{"compound": "MgCu7S6Se2", "space_group": "P3m1", "method": "PET-MAD-S 1.6 (machine-learned potential)", "remark": "without LO-TO splitting", "highest zone-center phonon frequency [cm⁻¹]": 375}
{"compound": "B20 iron monosilicide", "system": "-3% uniaxial deformation along [001]", "method": "SevenNet-0 (machine-learned potential)", "volume [Å³ per atom]": 10.9}
{"compound": "Pb2HfTiO6", "space_group": "#123", "system": "at 6 gigapascals", "method": "SevenNet-0 (machine-learned potential)", "volume [Å³ per atom]": 13.1}
{"compound": "Mo4Se3S5", "space_group": "#8", "system": "-3.6% isotropic strain within the (100) plane", "method": "r2SCAN+D3(BJ)", "volume [Å³ per atom]": 17.8}
{"compound": "Sc2InGaN4", "space_group": "#10", "method": "r2SCAN meta-GGA", "remark": "doubtful: it includes the strain energy of another functional's geometry", "formation energy [eV per atom]": -1.08}
{"compound": "AlBNP", "space_group": "#156", "system": "-3% isotropic strain within the (0001) plane", "method": "DFT (PBEsol)", "volume [Å³ per atom]": 10.9}
{"compound": "copper indium oxide (CuInO2)", "space_group": "#194", "system": "at the lattice parameters of CuGaO2", "method": "HSE06 hybrid DFT", "computed band gap [eV]": 2.34}
{"compound": "GaAlN2", "space_group": "#156", "system": "-1.5% isotropic strain within the (0001) plane", "method": "DFT (PBEsol)", "volume [Å³ per atom]": 10.7}
{"compound": "Mo3ReS8", "space_group": "Imm2", "method": "r2SCAN+D3(BJ)", "density of states within about 0.4 eV of the Fermi level [states/eV per atom]": 0.258}
{"compound": "villiaumite (sodium fluoride)", "system": "+2% uniaxial deformation along [110]", "method": "DFT-LDA", "volume [Å³ per atom]": 11.5, "measured": "unstrained NaF (Fm-3m): volume = 12.44 Å³/atom (303 K, diffraction)"}
{"compound": "Mg2TlInH6", "space_group": "#123", "system": "(100) plane strained biaxially by +3.6%, remaining dimensions unchanged", "method": "DFT (PBE)", "computed smallest direct gap [eV]": 1.997}
{"compound": "TiTaAl6", "space_group": "#123", "system": "+1% isotropic strain within the (001) plane", "method": "DFT (PBE)", "volume [Å³ per atom]": 16.2}
{"compound": "scheelite-type KO4I", "method": "PW91", "remark": "doubtful", "hole mass (harmonic mean over directions) [m_e]": 8.059}
{"compound": "rock-salt titanium carbide", "system": "at 7.5 gigapascals", "method": "AM05", "volume [Å³ per atom]": 9.6, "measured": "TiC (Fm-3m) at ambient pressure: volume = 10.13 Å³/atom (diffraction)"}
{"compound": "Ge2Sc2S5", "space_group": "P-3m1", "method": "rev-vdW-DF2", "mean electron effective mass [electron masses]": 0.38}
{"compound": "W2MoN3", "space_group": "#187", "method": "SevenNet-l3i5 (machine-learned potential)", "volume [Å³ per atom]": 10.4}
{"compound": "iron(II) selenate (FeSeO4)", "space_group": "#63", "method": "PET-OMat-S (machine-learned potential)", "remark": "not the ground state; doubtful: it relaxed to a cell whose proportions differ from the given one's by over 8%", "volume [Å³ per atom]": 12.0}
{"compound": "Al2TeSe", "space_group": "#160", "method": "PBE+D3(BJ)", "volume [Å³ per atom]": 27.4}
{"compound": "TiGeO4", "space_group": "#113", "system": "-1.5% isotropic strain within the (001) plane", "method": "DFT (PBE)", "energy relative to the unstrained cell [meV/atom]": 5.184, "mean in-plane stress, positive in tension [GPa]": -5.170}
{"compound": "C15 ZrV2", "space_group": "Fd-3m", "system": "-1% biaxial strain in the (110) plane", "method": "SCAN", "volume [Å³ per atom]": 16.2, "measured": "unstrained ZrV2 (Fd-3m): volume = 17.15 Å³/atom (diffraction)"}
{"compound": "In7P5As2", "space_group": "#5", "system": "C2-type order, 48% pairs of dissimilar atoms", "method": "PET-OMAD-S (machine-learned potential)", "formation energy [eV per atom]": -0.20}
{"compound": "cubic perovskite cesium magnesium fluoride", "method": "DFT (PBEsol)", "lowest optical phonon at the zone centre (negative if imaginary) [cm⁻¹]": 148.8, "mean electronic relative permittivity": 2.516, "long-wavelength refractive index (mean over directions)": 1.586, "birefringence (extraordinary less ordinary index)": 0.000}
{"compound": "β-Sn", "space_group": "I41/amd", "method": "MACE-MPA-0 (machine-learned potential)", "remark": "without LO-TO splitting", "highest zone-center phonon frequency [cm⁻¹]": 109, "measured": "highest zone-centre phonon = 125.1 cm⁻¹ (beta-Sn, body-centred tetragonal, 300 K, Raman scattering)"}
{"compound": "molybdenum diselenide (MoSe2)", "system": "sheet", "method": "PET-OMat-S (machine-learned potential)", "lowest optical phonon at the zone centre (negative if imaginary) [cm⁻¹]": 162.3}